Computed values

orthorhombic GeSe by DFT-LDA => calculated max. energy gap near E_F 0.748 eV, calculated gap between the highest occupied and lowest unoccupied levels 0.748 eV [lab value: band gap 1.2 eV (optical)]
InGa3N2As2 (R3m) by DFT (PBEsol) => unit-cell edge length a 3.633 Å, lattice parameter c 37.17 Å, mass density 5.884 g/cm³, mean nearest-neighbour (NN) spacing 2.173 Å, minimum distance between any two atoms 1.942 Å
zirconium palladium antimonide ZrPd₂Sb (P6₃/mmc), Ga(Sb), 1 in 8 by HSE06 hybrid DFT => DOS within ~0.4 eV of E_F 0.416 states/eV per atom
yttrium hafnium nitride Y₄HfN₅ (I4/m), (110) facet, 21.3 Å film by optPBE-vdW (remark: doubtful: it includes the strain energy of another functional's geometry) => specific surface energy 1.88 J m⁻²